[HSEsol] Pb5SeTe4 [#166], (11-20) surface, 4.5 Å thick film: electron affinity = 3.48 eV
[HSE06] GaTe, neutral Te vacancy in a sheet, 36 atoms per supercell (remark: doubtful): electron affinity = 4.46 eV
[PBEsol] ferroelectric LiNbO3 [R3c], (11-20) surface, 5.1 Å film: electron affinity = 3.05 eV [measured: LiNbO3 (R3c): electron affinity = 1.5 eV]
[PBE] Ge [P43212], (001) surface, 7.2 Å film, hydrogen-capped: electron affinity = 3.74 eV
[PBE] InBiSe3, two-dimensional crystal (remark: doubtful): electron affinity = 4.44 eV
[HSE06@PBE] zinc-blende SiGe, (110) surface, 7.9 Å film with H-terminated surfaces: electron affinity = 3.07 eV
[LDA] orthorhombic GeS [Pnma], sheet, 2 layers: electron affinity = 3.79 eV [measured: GeS (Pnma): electron affinity = 4.11 eV (photoemission ionisation energy minus band gap)]
[WC] Sb2Se2Te, two-dimensional crystal: electron affinity = 4.90 eV
[HSEsol] β-BeO, (100) surface, 11.5 Å thick film: electron affinity = 0.96 eV [measured: BeO (P63mc): electron affinity = 1.5 eV]
[PBEsol] CdMgS2 [#156], (11-20) surface, 6.1 Å thick film: electron affinity = 3.64 eV
[SCAN] ZnNa2GeO4 [#20], (110) surface, 10.9 Å thick film: electron affinity = 2.58 eV
[HSE06@PBE] SnSi2Ge3 [#31], (100) surface, 6.2 Å film with H-terminated surfaces: electron affinity = 3.00 eV
[PBE] TiHfO4 [#119], (100) surface, 7.7 Å thick film: electron affinity = 3.68 eV
[optB88-vdW] In2Ga2AlP5 [Imm2], (010) surface, 7.9 Å film: electron affinity = 4.19 eV
[HSE06@PBE] Bi2Sb2Se3S3, two-dimensional crystal: electron affinity = 5.03 eV
[PBE] NbSiC2 [#160], (11-20) surface, 6.4 Å thick film: electron affinity = 4.04 eV
[r2SCAN] Sn3Ge3SeS2Te3 [#8], (010) surface, 18.6 Å thick film: electron affinity = 4.03 eV
[PBEsol] TiSnS4, (110) film, about 8 Å thick (on the ordered crystal's own axes), with Te for the outermost S: electron affinity = 5.49 eV
[HSE06@PBE] α-GeTe, (11-20) surface, 10.4 Å thick film: electron affinity = 4.00 eV [measured: GeTe (R3m): electron affinity = 4.2 eV (2e+20 carriers per cm³, from Al-Al2O3-GeTe junction, tunnelling)]
[LDA] Sb6Se2Te7 [C2/m], sheet, 2 layers: electron affinity = 4.71 eV
[PW91] ZnCd2S2Se [#44], (010) surface, 6.2 Å thick film: electron affinity = 4.18 eV
[rev-vdW-DF2] H4CdZnO4 [#10], two-dimensional crystal, layer count 2: electron affinity = 2.30 eV
[PBE] CaWO4 [I41/a], (001) surface, 11.5 Å film: electron affinity = 3.63 eV
[r2SCAN] BiAsSeTe2 [#160], two-dimensional crystal, 1-layer (remark: doubtful): electron affinity = 4.29 eV
[r2SCAN] Tl3Br2I [#187], (11-20) surface, 9.1 Å thick film: electron affinity = 2.55 eV
[PBE] HfO2, (100) film, about 8 Å thick, with Se for the outermost O: electron affinity = 4.79 eV
[PBEsol] BiSbTe3, two-dimensional crystal: electron affinity = 4.53 eV
[r2SCAN] chalcopyrite CdSiAs2 [I-42d], (110) surface, 4.2 Å film: electron affinity = 4.37 eV [measured: CdSiAs2 (chalcopyrite, I-42d): electron affinity = 3.85 eV]
[HSE06] MnMgS2 [#8], (010) surface, 7.3 Å thick film (remark: not the ground state): electron affinity = 3.69 eV
[PBE+U] Ti3Mg2O8 [#12], (100) surface, 4.9 Å thick film: electron affinity = 1.99 eV
[PBEsol] GePtS2Se2 [#10], two-dimensional crystal, 1-layer: electron affinity = 4.83 eV
[PBE] ZnO [#216], (110) surface, 6.5 Å thick film: electron affinity = 4.60 eV [measured: ZnO (P63mc): electron affinity = 4.35 eV (approximate)]